DFT results

At the PBE level, Lu2Fe3Co (space group R-3m) shows an average volume per atom of 15.3 A^3/atom.
According to r²SCAN+rVV10, NbSeSCl2 (space group C2/m) has an average volume per atom of 22.6 A^3/atom.
According to r²SCAN+rVV10, Cu3FeCl6 (space group R-3) has an average volume per atom of 18.9 A^3/atom.
At the r²SCAN+D4 level, Si3H8O(OH)2 (space group P1) shows an average volume per atom of 11.9 A^3/atom.
At the PBE level, Ge2TeSe (space group R3m) shows an average volume per atom of 26.0 A^3/atom.
At the PBE level, Ca3LuGeSi5 (space group Amm2) shows an average volume per atom of 21.0 A^3/atom.
At the r²SCAN level, MnFeSn4 (space group I422) shows an average volume per atom of 20.0 A^3/atom.
At the r²SCAN level, copper germanide (space group Fm-3m) shows an average volume per atom of 12.4 A^3/atom.
According to r²SCAN, CaMnNi4 (space group F-43m) has an average volume per atom of 13.6 A^3/atom.
At the PBE level, MgF2 (space group Im-3m) shows an average volume per atom of 32.5 A^3/atom. Experimentally, MgF2 (P42/mnm) has a volume of 10.73 Å³/atom (diffraction).
According to r²SCAN+rVV10, MnCr2Se4 (space group Fd-3m) has an average volume per atom of 21.4 A^3/atom.
At the r²SCAN+rVV10 level, Co2TiTa2Te4 (space group P-3m1) shows an average volume per atom of 24.0 A^3/atom.
According to r²SCAN+rVV10, LiY2Ni2 (space group P4/mbm) has an average volume per atom of 19.6 A^3/atom.
According to r²SCAN+rVV10, SnIF (space group Pnma) has an average volume per atom of 28.6 A^3/atom.
According to r²SCAN+U, RuVO5 (space group Cc) has an average volume per atom of 10.4 A^3/atom.
At the r²SCAN level, Cs3NiO2(O2)2 (space group P-1) shows an average volume per atom of 22.6 A^3/atom.